Compound  Symmetry  System  Method  Result  lab value
Ta3VC4  C2/m  -  PBE  volumetric mass density 12.38 g/cc; average distance from each atom to its closest neighbor 2.182 angstrom; lattice constant a 10.32 angstrom; unit cell dimension b 3.126 angstrom; lattice parameter c 5.418 angstrom; lattice parameter β (conventional cell) 99.99 degrees  -
CrPtO2  C2/m  -2% biaxial strain in the (010) plane  PBEsol  strain energy per atom 13.35 meV atom⁻¹; average in-plane stress (tensile positive) -9.948 GPa  -
O6Sn2TiZr  Fm-3m, cubic  -  PW91  harmonic mean of the directional hole effective masses 0.381 m_0  -
Li2NbO6Ta  C2, monoclinic  uniaxially strained by -2% along [010]  PBE0@PBE  calculated Eg 6.45 eV  -
AlP  P-6m2  -  r2SCAN  atomic volume 16.6 Å3/atom  -
BaAl2TiO6  R32  -  PBEsol  harmonic mean of the directional hole effective masses 0.978 m_0  -
IIn2Sb  P63mc, hexagonal  -  LDA  harmonic mean of the directional hole effective masses 0.339 m_0  -
CrReS4  P2/m, monoclinic  -  PET-OMat-S (machine-learned potential)  Hill shear modulus 82.72 GPa; Hill-averaged Young's modulus 169.1 GPa  -
As4Co4SrZr  C2/m, monoclinic  AFM, alternating (110) planes  PBEsol  average DOS within approximately ±0.2 eV of the Fermi level 1.167 states/eV per atom; largest single-site spin moment (m_max) 0.003 μ_B; energy relative to the ferromagnetically initialized state 50.35 meV per Co atom  -
CHfMoN  R3m, rhombohedral  -  SCAN  average DOS within approximately ±0.2 eV of the Fermi level 0.372 states/eV per atom; average electron speed at the Fermi level 5.397 10⁵ m/s  -
ZnO  F-43m  -  PBEsol  atomic volume 11.8 Å3/atom  ZnO (P63mc): volume = 11.90 Å³/atom (293 K, diffraction)
SbSe5Ta  Pm, monoclinic  under 1 GPa  PBE+D3(BJ)  longest Sb bond length in the first coordination shell 2.649 angstrom; (V − V0)/V0 -12.03 %  -